Simulation summary

We ran PET-OMat-S (machine-learned potential) on intermetallic V2Al in I4/mmm and found that its cell volume per atom is 14.3 Å3/atom. We ran r²SCAN on the ruthenium nickel aluminum silicide Ru2Ni3Al3Si2 in Amm2 ((001) biaxial strain, ε = +3%) and found that its cell volume per atom is 12.4 Å3/atom. When uranium trialuminide in Pm-3m (+1.5% uniaxial deformation along [001]) is calculated with GGA-PBEsol (remark: not the ground state), the cell volume per atom is 18.9 Å3/atom. Measurements on unstrained UAl3 (Pm-3m) find a volume of 19.23 Å³/atom (diffraction). We ran GGA-PBEsol on intermetallic MgFePd6 in P4/mmm ((001) biaxial strain, ε = -1%) and found that its cell volume per atom is 14.3 Å3/atom. When the strontium iron nitride SrFeN2 in Cmce ((100) biaxial strain, ε = +2.25%) is calculated with PET-MAD-S 1.6 (machine-learned potential), the cell volume per atom is 14.1 Å3/atom. When the niobium gallium oxide NbGaO2 in R-3m is calculated with GGA-PBEsol, the cell volume per atom is 12.4 Å3/atom. When the yttrium cobalt nickel silicide Y2CoNi3Si4 in P-4m2 ((100) biaxial strain, ε = +0.5%) is calculated with PET-OMat-S (machine-learned potential), the cell volume per atom is 14.8 Å3/atom. We ran SevenNet-l3i5 (machine-learned potential) on the barium strontium hafnium oxide BaSrHf2O6 in Fm-3m and found that its cell volume per atom is 14.5 Å3/atom.